Simulation summary

La3Ga5O12 (lanthanum gallium garnet) (P1, No. 1) by r2SCAN -> formation energy per atom -2.65 eV atom⁻¹
ZnV2O6 (zinc metavanadate) (Ccce, No. 68) by HSE06 -> calculated minimum direct band gap 2.81 eV; vs observed: ZnV2O6 (C2/m): smallest direct gap = 2.6 eV (powder, diffuse reflectance)
Ti17Si7 (titanium silicide) (I422, No. 97) by r2SCAN -> calculated VBM–CBM gap 0.00 eV
Mg2MnN2 (magnesium manganese nitride) (Ibca, No. 73), (110) face by r2SCAN+rVV10 -> specific surface energy 1.73 J/m²
Ca4UON4 (I4/m, No. 87) by r2SCAN -> formation energy per atom -1.83 eV atom⁻¹
MgZn2In3Al4SnSbN12 (P1) by r2SCAN -> formation energy per atom -0.62 eV atom⁻¹
tetragonal strontium magnesium molybdenum oxide, element: O by r2SCAN -> E_f(V_O) at the surface 4.21 eV
SiB6CP6 (11-20) surface (R3m, No. 160) by r2SCAN+rVV10 -> ionization energy 5.60 eV